B2 YZn (space group Pm-3m) by PBE -> volume 23 Å³ per atom [experiment: volume = 22.90 Å³/atom (diffraction)]